According to DFT-PBEsol, sodium copper titanium nitride (NaCuTiN2) (No. 115) has a static dielectric constant of 15.9.

At the rVV10 level, ordered Sn1.5Ge0.5C (No. 156) (at 6 GPa) shows a density of states within about 0.4 eV of the Fermi level of 0.207 states/eV per atom.

According to DFT-PBE, Al3PAsSb (No. 156) has a theoretical smallest direct gap of 0.577 eV.

According to DFT-PBEsol, Ba2NiB6O12 (No. 148) (remark: doubtful) has a hole mass (harmonic mean over directions) of 6.855 m_e.

At the DFT-PBEsol level, D022 VNi3 (+0.5% uniaxial strain along [001]) shows a lattice constant a of 3.474 Å, a lattice constant c of 7.146 Å, a density of 8.744 g/cm³, a mean distance to the nearest neighbour of 2.456 Å, a shortest distance from Ni to its first shell of neighbours of 2.456 Å and a longest distance from Ni to its first shell of neighbours of 2.492 Å. When unstrained VNi3 (TiAl3 type (DO22), I4/mmm) is measured, a = 3.55 Å.

According to PET-MAD-S 1.6 (machine-learned potential), magnesium cadmium mercury telluride (Mg2Cd2HgTe5) (No. 160) has a formation energy of -0.71 eV per atom.

According to rSCAN, CuAu-ordered Ga0.5Al0.5As (-1.5% biaxial strain in the (001) plane) has a volume of 22.4 Å³ per atom.

According to DFT-PBE, Heusler Ni2CuSn has a lattice constant a of 5.993 Å, a density of 9.246 g/cm³, a mean distance to the nearest neighbour of 2.595 Å, a shortest distance from Cu to its first shell of neighbours of 2.595 Å and a longest distance from Cu to its first shell of neighbours of 2.595 Å. In the lab, it shows a = 5.932 Å (diffraction).

At the MACE-MPA-0+D3(BJ) (machine-learned potential) level, Cd3Se3O10 (P21) shows a formation energy of -1.16 eV per atom.

At the r²SCAN+rVV10 level, TiSi5C6 (No. 156) shows a volume of 10.7 Å³ per atom.

According to GW (G₀W₀@PBE), cadmium magnesium sulfide (Cd2MgS3) (No. 156) has a theoretical band gap of 2.60 eV.

According to DFT-PBEsol, MgZrTiO5 (Amm2) (+4.5% shear strain between [100] and [010]) has a hole mass (harmonic mean over directions) of 3.253 m_e, an energy relative to the unstrained cell of 5.996 meV/atom and a shear stress of 3.456 GPa.

At the DFT-PBE level, ordered Mo3Al0.5Ga0.5 (No. 200) shows a density of 9.128 g/cm³, a mean distance to the nearest neighbour of 2.553 Å, a lattice constant a of 4.964 Å and a mean distance from the Ga site to its 12 nearest neighbours of 2.776 Å.

At the DFT-PBE level, KB2C6 (No. 38) (+1.5% uniaxial strain along [010]) (remark: doubtful) shows an energy relative to the unstrained cell of 2.907 meV/atom.

According to PET-MAD-S 1.6 (machine-learned potential), SrZn2N2 (P2/m) (+1.6% uniaxial strain along [100]) has a volume of 14.9 Å³ per atom.

At the DFT-PBE level, LiMoP2O8 (P21/c) (-4.5% uniaxial strain along [100]) shows a longest distance from O to its first shell of neighbours of 1.595 Å and a mean transverse strain of 1.062 %.

At the PBE+D3(BJ) level, MgCdPI (No. 156) (+1% biaxial strain in the (0001) plane, other dimensions held) shows a theoretical smallest direct gap of 0.442 eV.

According to AM05, AgCd (Pm-3m) has a density of states within about 0.2 eV of the Fermi level of 0.256 states/eV per atom.

According to DFT-PBE, tantalum tungsten molybdenum carbide (Ta2WMo3C6) (No. 8) (+4.5% uniaxial strain along [001]) has a theoretical band gap of 0.00 eV.

At the revPBE level, HfSi3O8 (P2/m) shows a hole mass (harmonic mean over directions) of 1.726 m_e.

According to DFT-r2SCAN, CsPbCl3 (R3m) (+1% biaxial strain in the (0001) plane) has a theoretical band gap of 2.29 eV.

At the LAK level, VPt3Se8 (P-3m1) shows a density of states within about 0.4 eV of the Fermi level of 0.347 states/eV per atom, a spin polarisation near the Fermi level of 43.51 % and a largest spin moment on one atom of 1.858 μB.

At the DFT-PBE level, Mo12Pt2AgAl (P2/m) (-3% biaxial strain in the (010) plane, other dimensions held) shows a mean distance to the nearest neighbour of 2.499 Å, a shortest distance from Al to its first shell of neighbours of 2.679 Å and a longest distance from Al to its first shell of neighbours of 2.775 Å.

At the DFT-PBEsol level, NaHS (sodium hydrosulfide) (No. 11) (remark: without LO-TO splitting) shows a highest zone-center phonon frequency of 2500 cm⁻¹.

According to PBE+D2, CoCuAl (Pm) has a net magnetic moment of 0.22 μB per atom.

At the DFT (LDA) level, C40 chromium disilicide (+2.4% uniaxial strain along [0001], other dimensions held) shows a mean electron effective mass of 0.77 electron masses. As measured, unstrained CrSi2 (C40, P6222) has an electron mass of 7 m_e (density-of-states, approximate).

At the DFT-PBE level, lithium lanthanum molybdenum oxide (LiLaMo2O8) (No. 82) (remark: doubtful) shows a mean electron effective mass of 3.48 electron masses.

At the PET-OMat-S (machine-learned potential) level, W3VSSe7 (No. 156) (remark: doubtful: it includes the strain energy of another functional's geometry) shows a formation energy of -0.59 eV per atom.

According to RPBE, a 2D sheet of SnSb2Se2Te2 (+1.6% uniaxial strain along a shortest lattice vector) (remark: doubtful) has an ionization potential of 4.53 eV.

At the PET-MAD-S 1.6+D3(BJ) (machine-learned potential) level, ordered WS1.5Te0.5 (No. 187) (P3m1 order with 15% unlike pairs) shows a formation energy of -0.73 eV per atom.

At the PET-MAD-S 1.6 (machine-learned potential) level, AgCuIn4 (I422) (+3% uniaxial strain along [001], other dimensions held) shows a lowest optical phonon at the zone centre (negative if imaginary) of 49.24 cm⁻¹.

According to DFT (LDA), Sb (antimony) (No. 225) has a volume of 25.6 Å³ per atom. In the lab, it shows a volume of 24.49 Å³/atom (diffraction).